The (100) surface plane of TiMoSi2 in Pmn21, no. 31 (5.9 Å film) was studied in PBEsol, where its work function equals 4.49 eV. The (110) surface plane of ordered Mg0.5Hg0.5S in P4/mmm, no. 123 (13.6 Å film) was studied in PBE, where its average nearest-neighbor distance ⟨dNN⟩ equals 2.651 angstrom, its slab thickness between the outermost nuclei equals 11.25 angstrom and its shortest nearest-neighbor distance equals 2.516 angstrom. The point defect V_{In}⁰ in ordered Ga0.5In0.5Sb in P3m1, no. 156 (36-atom cell) was studied in LDA, where its density of states within about 0.4 eV of the Fermi energy equals 0.222 states/eV per atom. manganese(III) orthophosphate in Cmcm, no. 63 was studied in LDA, where its magnetization M equals 0.67 Bohr magnetons per atom. Within r²SCAN, the (110) surface of WMo2 in I4/mmm (11.1 Å film) is found to have a surface formation energy of 3.17 J/m2. Within HSE06@PBE, a (11-20) surface slab of CaPbTe2 (about 9 Å thick ({110} on the underlying cubic axes)) is found to have an ionization potential (IP) of 4.94 eV. A neutral Ga vacancy in zinc-blende GaP in F-43m (32-atom cell, Ga-rich) was studied in PBEsol, where its ΔEf equals 4.39 eV. Cs2TlInF6 in Fm-3m, no. 225 was studied in LDA (remark: doubtful: the cell and its end members may not have kept one structure), where its mixing energy relative to CsTlF3 and CsInF3 in the Fm-3m structure equals -153.5 meV atom⁻¹. Within HSE06, ordered RuGe0.5Si0.5 in P21, no. 4 (remark: doubtful: the step to a band edge, which was taken from another method's bands, may not hold here) is found to have a calculated minimum vertical band gap of 0.794 eV. As measured, RuGe0.5Si0.5 (alloy, P213) has a band gap of 0.2 eV (electrical transport). The (11-20) surface of HgZnS2 in P3m1 (5.9 Å film) was studied in PBEsol, where its electron affinity χ equals 4.17 eV. La2ScAlO6 in R-3, no. 148 was studied in SevenNet-l3i5 (machine-learned potential) (remark: doubtful: the cell is unstable against strain in DFT), where its G_VRH equals 74.68 GPa, its aggregate Young's modulus Y (VRH) equals 194.9 GPa, its elastic stiffness coefficient c11 equals 286.7 GPa, its elastic stiffness coefficient c12 equals 133.8 GPa, its elastic stiffness coefficient c13 equals 96.19 GPa and its elastic stiffness coefficient c33 equals 277.6 GPa. An atomically thin sheet of cobaltous chloride in P-3m1, no. 164 (2 layers) was studied in TPSS, where its largest local spin magnetic moment μ_spin equals 2.544 Bohr magnetons.